Simulation summary

Ba2MgBi2 (Cmc21) by AK13 -> harmonic mean of the directional hole effective masses 0.405 mₑ
HfSi7 (Fm-3m) by LDA -> volume 15 Å³ per atom
geversite (platinum diantimonide) by SevenNet-0 (machine-learned potential) (remark: without LO-TO splitting) -> top zone-centre optical mode 161 cm-1; vs lab value: highest zone-centre phonon = 202 cm⁻¹ (single crystal, 295 K, far-infrared reflectivity)
WIrGe (F-43m) by HISS+SOC -> calculated E_gap 0.0 eV
CoCu5 (P4/mmm), +1.5% uniaxial strain along [001] by PET-OMat-S (machine-learned potential) -> volume 12 Å³ per atom
Ag2PbSTe2 (Cmc21), on the lattice of Ag2GeSTe2 by MS2 -> DOS within ~0.4 eV of E_F 0.415 states/eV per atom
KRbRuO2Cl4 (I-4m2) by r2SCAN -> highest zone-center phonon frequency of the computed cell 910.9 cm-1
AuPO4 (gold(III) phosphate) (C2/c) by HSE06 -> calculated E_gap 3.5 eV
LiIn2SbTe2 (I-4m2), -0.75% biaxial strain in the (110) plane by PET-OMAD-S (machine-learned potential) (remark: without LO-TO splitting) -> top zone-centre optical mode 342 cm-1
InAlAsSb (Pmm2), -1.2% uniaxial strain along [010] by HSE06 -> calculated E_g^dir 0.820 eV
Au2S (digold sulfide) (Pn-3m), at 1 GPa by M05-2X -> calculated E_g^dir 5.278 eV
Pt4TeS3 (Pm) by r2SCAN -> DOS within ~0.2 eV of E_F 0.431 states/eV per atom
MoPt2-type VNi2, -1.6% biaxial strain in the (001) plane by r²SCAN-L -> DOS within ~0.2 eV of E_F 0.815 states/eV per atom, avg. Fermi velocity v_F 3.598 10⁵ m/s
Mg3HgSSe3 (Amm2) by PBEsol (remark: doubtful) -> static dielectric constant ε_0 10
BaTa2Se6 (P-31m) by LDA -> harmonic mean of the directional hole effective masses 0.257 mₑ, elastic stiffness c11 78.22 GPa, elastic stiffness c12 56.65 GPa, elastic stiffness c13 25.40 GPa, elastic stiffness c33 43.86 GPa
IrAgCuAl (F-43m), on the lattice of IrPdCuAl by HSE06 -> DOS within ~0.2 eV of E_F 0.274 states/eV per atom, avg. Fermi velocity v_F 9.370 10⁵ m/s
ZnTe (P63mc), at 2 GPa by r2SCAN (remark: without LO-TO splitting) -> top zone-centre optical mode 210 cm-1; vs lab value: ZnTe (zinc blende, F-43m) at ambient pressure: highest zone-centre phonon = 177 cm⁻¹ (single crystal, 300 K, off-resonance Raman)
ScGa2AlN4 (Cmmm) by HSE06 (remark: doubtful) -> harmonic mean of the directional hole effective masses 0.620 mₑ
Mg6ZnSi (Pm-3) by r2SCAN (remark: doubtful) -> DOS within ~0.2 eV of E_F 0.286 states/eV per atom
B20 PdAl by MEAM (force field) -> volume 14 Å³ per atom
HfTiMnNi (P4mm), on the lattice of HfTiMnRh by HSE06 -> calculated E_gap 0.0 eV
PtNi3Se6 (R3) by PBEsol+DMFT -> largest local d moment surviving at long times in the paramagnet 0.149 μB, max. instantaneous d moment 1.020 μB, mass enhancement m*/m 1.218
Pb2MgSnTe4 (R-3m) by PBEsol -> Debye characteristic temperature from elastic data 197.1 K
D03 Fe3Ga, +6.75% shear strain between [001] and [110] by r2SCAN -> DOS within ~0.2 eV of E_F 0.687 states/eV per atom, avg. Fermi velocity v_F 3.620 10⁵ m/s, spin polarization P close to the Fermi level -51.57 %, maximum local spin moment 2.685 μB, strain energy 11.46 meV per atom, shear stress τ 6.059 GPa; vs lab value: unstrained Fe3Ga (Fm-3m): ordered moment = 2.5 μB (for Fe)